Computed values

skippenite (Bi₂Se₂Te) (space group R-3m), +0.75% isotropic strain within the (0001) plane by GFN1-xTB (tight binding) (remark: without LO-TO splitting) → top zone-centre optical mode 205 cm-1 [lab value: unstrained Bi2Se2Te (rhombohedral tetradymite-type, R-3m): highest zone-centre phonon = 159 cm⁻¹ (300 K, polarised micro-Raman)]
Mo₂RuNi (space group Cmmm) by MACE-MPA-0 (machine-learned potential) (remark: without LO-TO splitting) → top zone-centre optical mode 181 cm-1
InAl₃P₃Sb (space group Pmm2) by PET-OMAD-S (machine-learned potential) (remark: without LO-TO splitting) → top zone-centre optical mode 414 cm-1
As₄S₅ (space group P2₁/m), at 2 GPa by rVV10 (remark: without LO-TO splitting) → top zone-centre optical mode 356 cm-1
Ca₂Pd₄SiGeP₂ (space group Amm2) by r²SCAN (remark: without LO-TO splitting) → top zone-centre optical mode 415 cm-1
Ir₂Si (space group P-62m) by PET-OMat-S (machine-learned potential) (remark: without LO-TO splitting) → top zone-centre optical mode 443 cm-1
Pb3SnS2Te2 (space group P3m1), at 6 GPa by PET-OMat-S (machine-learned potential) (remark: without LO-TO splitting) → top zone-centre optical mode 292 cm-1
Bi₂Sb₂S₃Te₃ (space group R-3m) by rVV10 (remark: without LO-TO splitting) → top zone-centre optical mode 226 cm-1
AuCu₃Hg₄ (space group P4/mmm) by r²SCAN (remark: without LO-TO splitting) → top zone-centre optical mode 142 cm-1
In₃AlP₂As₂ (space group P3m1), uniaxial strain ε = -3% along [1-100] by GFN1-xTB (tight binding) (remark: without LO-TO splitting) → top zone-centre optical mode 377 cm-1
NiPtCu₈ (space group P4/m), +1.6% equibiaxial strain in (001), other strain components zero by EAM (force field) (remark: without LO-TO splitting) → top zone-centre optical mode 271 cm-1
Cd₃In₂GaP₃Se₃ (space group Cm), at 2 GPa by MACE-MPA-0+D3(BJ) (machine-learned potential) (remark: without LO-TO splitting) → top zone-centre optical mode 351 cm-1